When rock-salt NaF (space group Fm-3m) is calculated with RPBE, the cell volume per atom is 14.0 Å3/atom. When NaF (Fm-3m) is measured, the volume is 12.49 Å³/atom (341 K, diffraction).
When rhombohedral Ag5IO6 (space group R-3c) is calculated with optB88-vdW, the cell volume per atom is 14.0 Å3/atom. As measured, Ag5IO6 (R-3c) has a volume of 13.63 Å³/atom (diffraction).
We ran BEEF-vdW on rhombohedral ReCl3 (space group R-3m) and found that its cell volume per atom is 27.9 Å3/atom. In the lab, it shows a volume of 26.13 Å³/atom (diffraction).
When CuB2O4 (space group I-42d) is calculated with revPBE, the cell volume per atom is 9.3 Å3/atom. Experiment gives CuB2O4 (I-42d) a volume of 8.90 Å³/atom (diffraction).
When SrHfO3 (space group Pnma) is calculated with r2SCAN+D3, the cell volume per atom is 13.6 Å3/atom.
When orthorhombic NiYGe3 (space group Cmmm) is calculated with vdW-DF-cx, the cell volume per atom is 17.6 Å3/atom.
We ran revPBE+D3 on D022 Ni3V (space group I4/mmm) and found that its cell volume per atom is 10.7 Å3/atom. As measured, it has a volume of 11.31 Å³/atom (diffraction).
When triclinic WOF4 (space group P-1) is calculated with PET-OMATPES (a learned potential that was trained on r2SCAN), at its own relaxed structure and not DFT's, the cell volume per atom is 14.2 Å3/atom. In the lab, WOF4 (C2/m) shows a volume of 14.86 Å³/atom (diffraction).
We ran vdW-DF3-opt2 on monoclinic In2Na2GeS6 (space group Cc) and found that its cell volume per atom is 25.1 Å3/atom. When it is measured, the volume is 25.07 Å³/atom (293 K, diffraction).
We ran rVV10 on orthorhombic SnGaKSe4 (space group I222) and found that its cell volume per atom is 31.3 Å3/atom.
We ran GGA-PBE on orthorhombic Cu2Y (space group Imma) and found that its cell volume per atom is 18.1 Å3/atom. In the lab, Cu2Y (Imma) shows a volume of 18.07 Å³/atom (diffraction).
We ran revTPSS on palladosilicide (Pd2Si) and found that its cell volume per atom is 13.8 Å3/atom. When it is measured, the volume is 13.94 Å³/atom (diffraction).
When half-Heusler BiPdLa is calculated with GGA-PBE, the cell volume per atom is 28.1 Å3/atom.
When spinel Cr2HgS4 is calculated with r²SCAN, the cell volume per atom is 19.5 Å3/atom.
When AlB2-type VB2 (space group P6/mmm) is calculated with HSE06+D3, the cell volume per atom is 7.3 Å3/atom. Experiment gives VB2 (P6/mmm) a volume of 7.82 Å³/atom (diffraction).
We ran PBE+D3 on CuP2 (space group P21/c) and found that its cell volume per atom is 15.5 Å3/atom. In the lab, CuP2 (P21/c) shows a volume of 16.14 Å³/atom (diffraction).